NaZnPO4 (P21/c): calculated and measured properties

Volume
- calculated, r²SCAN: 13.63 Å³/atom
- calculated, r2SCAN+rVV10: 13.39 Å³/atom
- calculated, PBEsol: 13.78 Å³/atom
- measured: 12.75 Å³/atom (diffraction)